r²SCAN+D4 gives As2C2F12N2Te4 (P21/c, no. 14) (remark: doubtful) a hole mass (harmonic mean over directions) of 4.248 m_e.
GGA-PBEsol predicts that Ba2Li6In (P-3m1) (+3% uniaxial strain along [0001]) has a volume of 28.1 Å³/atom.
WC gives Ag3HfS4Tl (P-43m, no. 215) (remark: doubtful: it includes the strain energy of another functional's geometry) an energy of formation of -0.56 eV/atom.
r²SCAN gives AsS4Sc4 (C2/m, no. 12) (uniaxial [100] strain of +4.5%) a density of states within about 0.2 eV of the Fermi level of 0.280 states/eV per atom, an energy relative to the unstrained cell of 13.19 meV/atom and a uniaxial stress, positive in tension of 4.551 GPa.
LDA predicts that orthorhombic perovskite strontium molybdate(IV) (Imma, no. 74) (biaxial ε∥ = +1.6%, (001) plane) has a density of states within about 0.4 eV of the Fermi level of 0.385 states/eV per atom.
PET-OMat-S (machine-learned potential) predicts that uranium antimonide (P63/mmc, no. 194) (hexagonal wurtzite as starting point) has a volume of 38.7 Å³/atom. When USb (Fm-3m) is measured, the volume is 29.45 Å³/atom (diffraction).
WC predicts that LiS2 (Pa-3) has a density of states within about 0.4 eV of the Fermi level of 0.866 states/eV per atom.
SevenNet-0 (machine-learned potential) predicts that Au4CaMg (F-43m, no. 216) has a volume of 20.8 Å³/atom.
GGA-PBEsol gives HLaO2 (P21/m, no. 11) (in the TbHO2 lattice) (remark: doubtful) a hole mass (harmonic mean over directions) of 2.643 m_e.
GGA-PBEsol predicts that MgO6TaTi2 (R3, no. 146) (biaxial ε∥ = -0.8%, (0001) plane) has an energy relative to the unstrained cell of 1.372 meV/atom and a mean in-plane stress, positive in tension of -2.457 GPa.
PBE+U predicts that Co3F6O6V4 (C2, no. 5) has a net moment of 0.16 μB/atom.
HSE predicts that ordered Sc0.5Ga0.5YN2 (Cmmm, no. 65) has a mean electron mass of 0.31 m_e.